PBE+rVV10L run on PtNiAl₂ (space group Pmn2₁, orthorhombic), (100)-oriented surface, 8.3 Å thick finished: work function = 4.82 eV
r²SCAN+D3(BJ) run on cubic dicalcium germanide, neutral germanium vacancy (V_Ge), supercell of 48 atoms, under germanium-rich conditions (remark: doubtful: it includes the strain energy of another functional's geometry) finished: formation energy = 3.49 eV
PBEsol+D3(BJ) run on calcium nitride fluoride (space group R3̄m, rhombohedral) finished: calculated band gap = 1.85 eV
DFT (PBE) run on PdPtSbBi (space group P3m1), neutral Pt-on-Bi antisite, 36-atom cell, from the pure elements finished: formation energy = 0.98 eV
PW91 run on ordered Hf₀.₇₅Zr₀.₂₅C (space group R3̄m, rhombohedral), neutral hafnium vacancy (V_Hf) (site 1 of 2), 32-atom simulation cell finished: density of states within about 0.4 eV of the Fermi level = 0.300 states/eV per atom
DFT (LDA) run on Cs2Pb2Cl3I3 (space group Pmmm) finished: calculated band gap = 1.18 eV
DFT (r2SCAN) run on ordered SnGe₀.₅Si₁.₅N₄ (space group Pm, monoclinic) finished: calculated widest gap near the Fermi level = 2.268 eV, calculated gap between filled and empty levels = 2.268 eV
DFT (PBEsol) run on Co3Ni4Cu (space group P3m1) finished: lattice constant a = 2.456 Å, lattice constant c = 16.09 Å
DFT (LDA) run on CoNiAl₂ (space group P4/mmm, tetragonal) (remark: doubtful) finished: bulk modulus = 196 GPa
SevenNet-0 (machine-learned potential) run on MgZrTiO5 (space group Amm2) finished: bulk modulus = 145 GPa
PET-OMat-S (machine-learned potential) run on Ti₅C₂N₃ (space group I4/mmm, tetragonal) finished: bulk modulus = 250 GPa
DFT (PBE) run on Ni₃Cd₃S₄ (space group Pm, monoclinic) (remark: doubtful) finished: density of states within about 0.4 eV of the Fermi level = 0.403 states/eV per atom
DFT (PBEsol) run on TiHfCN (space group I-4m2), Bi substituting for Ti, 1 in 8 finished: substitution energy = 7.47 eV
PET-OMat-S+D3(BJ) (machine-learned potential) run on zinc-blende AlAs (space group F-43m) finished: volume = 22.8 Å³ per atom [measured: volume 22.67 Å³/atom (diffraction)]
DFT (PBEsol) run on AgCd (space group Pm-3m), neutral Ag-on-Cd antisite, 32-atom cell finished: density of states within about 0.4 eV of the Fermi level = 0.251 states/eV per atom
hybrid DFT (HSE06) run on ordered In₀.₇₅Ga₀.₂₅P (space group Cm, monoclinic) finished: calculated smallest direct gap = 1.481 eV [measured: In0.75Ga0.25P (P63mc): band gap 1.6 eV (nanostructure, 10 K, photoluminescence assigned to band-to-band emission)]